Computed values

When cubic calcium metasilicate perovskite (-4.5% uniaxial strain along [001], other dimensions held) is calculated with HSE06, the calculated E$_g$^dir is 7.676 eV, the m$_h$* (harmonic average over directions) is 0.848 m0, the strain energy is 26.92 meV atom⁻¹ and the uniaxial normal stress (compression negative) is -22.14 GPa. When C$_6$H$_6$N$_2$O$_2$Te [P-1] (-2% biaxial strain in the (001) plane) is calculated with HSE06+D3(BJ), the calculated E$_g$^dir is 2.999 eV and the m$_h$* (harmonic average over directions) is 2.063 m0. When RhBiSe [P2$_1$3] (+1% biaxial strain in the (111) plane) is calculated with MS0, the calculated E$_g$^dir is 0.850 eV. When BiNS$_2$Cl$_6$ [Immm] is calculated with LDA, the calculated E$_g$^dir is 0.462 eV. We ran HISS on Ta$_2$Pd$_2$AlIn [P-4m2] and found that its calculated E$_g$^dir is 0.728 eV. We ran M06-SX on Cd2Be4Se3Te3 [P3m1] and found that its calculated E$_g$^dir is 1.450 eV. When cesium hexafluorostannate (Cs$_2$SnF$_6$) [Fm-3m] is calculated with PBEsol, the calculated E$_g$^dir is 5.811 eV. As measured, N2 (Pa-3) has an optical gap of 8.5 eV (film, 6 K, VUV absorption). We ran MVS on N [R-3c] and found that its calculated E$_g$^dir is 8.067 eV.